Crystal; Space group; System; Method; Result; measured
CuPdRh6; C2/m, #12; +1.5% biaxial strain in the (001) plane; HISS; calculated band gap 0.0 eV; -
C40 CrSi2; P6222; -1.5% biaxial strain in the (0001) plane; r2SCAN; mean atomic volume 11 Å³/atom; unstrained CrSi2 (P6422): volume 12.02 Å³/atom (diffraction)
CuHfIn; P-62m, #189; +1.5% biaxial strain in the (0001) plane, other dimensions held; PBEsol; "electronic DOS in a window of about ±0.2 eV centered on the Fermi energy 0.398 states/eV per atom; E_strained − E_unstrained 6.560 meV atom⁻¹; mean in-plane stress σ_∥ (positive = tensile) 4.043 GPa"; -
Al3CuMo2; P4/mmm, #123; +2% biaxial strain in the (001) plane; LDA; electronic DOS in a window of about ±0.2 eV centered on the Fermi energy 0.562 states/eV per atom; -